First-principles data

CeVO4 (space group I41/amd); r2SCAN+U; modulus of rigidity (G): 37.3 GPa; Young's modulus (Y): 101 GPa; Poisson ratio: 0.35; density ρ: 4.76 g cm⁻³; inverse volume compressibility: 110 GPa; Ranganathan–Ostoja-Starzewski anisotropy index: 5.8 [measured: density = 4.76 g/cm³ (kusuite, tetragonal), bulk modulus = 125 GPa (zircon, powder, 300 K, high-pressure synchrotron XRD)]
monoclinic rubidium zirconium telluride Rb2ZrTe3 (space group P21/c); r2SCAN+rVV10; modulus of rigidity (G): 6.7 GPa; Young's modulus (Y): 17.7 GPa; Poisson ratio: 0.32; density ρ: 4.70 g cm⁻³; inverse volume compressibility: 14.3 GPa; Ranganathan–Ostoja-Starzewski anisotropy index: 3.9
triclinic BaO14P4Sc2 (space group P-1); r²SCAN; modulus of rigidity (G): 38.2 GPa; Young's modulus (Y): 90.2 GPa; Poisson ratio: 0.18; density ρ: 3.15 g cm⁻³; inverse volume compressibility: 45.0 GPa; Ranganathan–Ostoja-Starzewski anisotropy index: 0.80
Ti2IrN (space group R-3m); r²SCAN; modulus of rigidity (G): 110 GPa; Young's modulus (Y): 289 GPa; Poisson ratio: 0.31; density ρ: 10.2 g cm⁻³; inverse volume compressibility: 253 GPa; Ranganathan–Ostoja-Starzewski anisotropy index: 2.1
Cs2PbThS4 (space group P2/m); r2SCAN+rVV10; modulus of rigidity (G): 21.8 GPa; Young's modulus (Y): 55.5 GPa; Poisson ratio: 0.27; density ρ: 5.46 g cm⁻³; inverse volume compressibility: 41.0 GPa; Ranganathan–Ostoja-Starzewski anisotropy index: 0.75
monoclinic intermetallic TiCoPd (space group C2/m); r²SCAN; modulus of rigidity (G): 63.4 GPa; Young's modulus (Y): 169 GPa; Poisson ratio: 0.33; density ρ: 8.50 g cm⁻³; inverse volume compressibility: 168 GPa; Ranganathan–Ostoja-Starzewski anisotropy index: 1.1
rhombohedral nickel palladium fluoride NiPdF6 (space group R-3); r2SCAN+U; modulus of rigidity (G): 35.2 GPa; Young's modulus (Y): 85.5 GPa; Poisson ratio: 0.22; density ρ: 4.94 g cm⁻³; inverse volume compressibility: 47.0 GPa; Ranganathan–Ostoja-Starzewski anisotropy index: 2.4
Ca(IO3)2·H2O (space group P21/c); r²SCAN; modulus of rigidity (G): 21.1 GPa; Young's modulus (Y): 52.7 GPa; Poisson ratio: 0.25; density ρ: 4.26 g cm⁻³; inverse volume compressibility: 34.5 GPa; Ranganathan–Ostoja-Starzewski anisotropy index: 0.15 [measured: density = 4.24 g/cm³ (brueggenite)]
hexagonal titanium indium tin nitride Ti4InSnN2 (space group P-6m2); r²SCAN; modulus of rigidity (G): 85.1 GPa; Young's modulus (Y): 215 GPa; Poisson ratio: 0.26; density ρ: 6.58 g cm⁻³; inverse volume compressibility: 150 GPa; Ranganathan–Ostoja-Starzewski anisotropy index: 0.15
tetragonal strontium palladium zinc silicide Sr2Pd3ZnSi4 (space group P-4m2); r²SCAN; modulus of rigidity (G): 43.8 GPa; Young's modulus (Y): 114 GPa; Poisson ratio: 0.31; density ρ: 6.02 g cm⁻³; inverse volume compressibility: 97.8 GPa; Ranganathan–Ostoja-Starzewski anisotropy index: 0.47
tetragonal intermetallic Zr5In4Ga (space group P4/mmm); r²SCAN; modulus of rigidity (G): 55.8 GPa; Young's modulus (Y): 142 GPa; Poisson ratio: 0.27; density ρ: 7.68 g cm⁻³; inverse volume compressibility: 102 GPa; Ranganathan–Ostoja-Starzewski anisotropy index: 0.70
Ti2SnN (space group P63/mmc); r²SCAN; modulus of rigidity (G): 80.8 GPa; Young's modulus (Y): 203 GPa; Poisson ratio: 0.26; density ρ: 6.55 g cm⁻³; inverse volume compressibility: 140 GPa; Ranganathan–Ostoja-Starzewski anisotropy index: 0.05
double perovskite DyO6RuSr2; r²SCAN; modulus of rigidity (G): 73.2 GPa; Young's modulus (Y): 189 GPa; Poisson ratio: 0.29; density ρ: 6.49 g cm⁻³; inverse volume compressibility: 152 GPa; Ranganathan–Ostoja-Starzewski anisotropy index: 0.33
hexagonal intermetallic HfNbNi6 (space group P-6m2); r²SCAN; modulus of rigidity (G): 89.3 GPa; Young's modulus (Y): 236 GPa; Poisson ratio: 0.32; density ρ: 10.5 g cm⁻³; inverse volume compressibility: 216 GPa; Ranganathan–Ostoja-Starzewski anisotropy index: 0.36
triclinic AsCaF7 (space group P-1); r²SCAN; modulus of rigidity (G): 17.6 GPa; Young's modulus (Y): 46.4 GPa; Poisson ratio: 0.32; density ρ: 3.65 g cm⁻³; inverse volume compressibility: 40.1 GPa; Ranganathan–Ostoja-Starzewski anisotropy index: 4.4
monoclinic chromium tungsten oxide CrWO4 (space group P21/c); r2SCAN+U; modulus of rigidity (G): 115 GPa; Young's modulus (Y): 297 GPa; Poisson ratio: 0.29; density ρ: 7.74 g cm⁻³; inverse volume compressibility: 237 GPa; Ranganathan–Ostoja-Starzewski anisotropy index: 1.5
monoclinic strontium zirconium tin oxide Sr2ZrSnO6 (space group P21/c); r²SCAN; modulus of rigidity (G): 88.6 GPa; Young's modulus (Y): 225 GPa; Poisson ratio: 0.27; density ρ: 5.89 g cm⁻³; inverse volume compressibility: 163 GPa; Ranganathan–Ostoja-Starzewski anisotropy index: 0.03
Mg2Ga5Al2 (space group P-1); r²SCAN; modulus of rigidity (G): 22.8 GPa; Young's modulus (Y): 60.2 GPa; Poisson ratio: 0.32; density ρ: 4.43 g cm⁻³; inverse volume compressibility: 56.0 GPa; Ranganathan–Ostoja-Starzewski anisotropy index: 0.67
orthorhombic intermetallic LaPtIn2 (space group Cmcm); r²SCAN; modulus of rigidity (G): 30.8 GPa; Young's modulus (Y): 82.4 GPa; Poisson ratio: 0.34; density ρ: 9.84 g cm⁻³; inverse volume compressibility: 82.4 GPa; Ranganathan–Ostoja-Starzewski anisotropy index: 1.4
orthorhombic intermetallic La3Cu2Al3 (space group Cmcm); r²SCAN; modulus of rigidity (G): 26.6 GPa; Young's modulus (Y): 67.4 GPa; Poisson ratio: 0.27; density ρ: 5.63 g cm⁻³; inverse volume compressibility: 48.0 GPa; Ranganathan–Ostoja-Starzewski anisotropy index: 0.96
La4Pd3Cu (space group Pmm2); r²SCAN; modulus of rigidity (G): 14.0 GPa; Young's modulus (Y): 39.2 GPa; Poisson ratio: 0.40; density ρ: 7.61 g cm⁻³; inverse volume compressibility: 63.7 GPa; Ranganathan–Ostoja-Starzewski anisotropy index: 0.94
triclinic C10H11NO3S (space group P-1); r2SCAN+rVV10; modulus of rigidity (G): 7.0 GPa; Young's modulus (Y): 18.0 GPa; Poisson ratio: 0.28; density ρ: 1.56 g cm⁻³; inverse volume compressibility: 13.0 GPa; Ranganathan–Ostoja-Starzewski anisotropy index: 1.5
Sr3AuN (space group Pm-3m); r2SCAN+rVV10; modulus of rigidity (G): 25.4 GPa; Young's modulus (Y): 64.6 GPa; Poisson ratio: 0.27; density ρ: 5.82 g cm⁻³; inverse volume compressibility: 47.2 GPa; Ranganathan–Ostoja-Starzewski anisotropy index: 0.57
tetragonal calcium zirconium iron silicide CaZrFe4Si4 (space group P4/mmm); r²SCAN; modulus of rigidity (G): 61.2 GPa; Young's modulus (Y): 158 GPa; Poisson ratio: 0.29; density ρ: 5.17 g cm⁻³; inverse volume compressibility: 124 GPa; Ranganathan–Ostoja-Starzewski anisotropy index: 1.7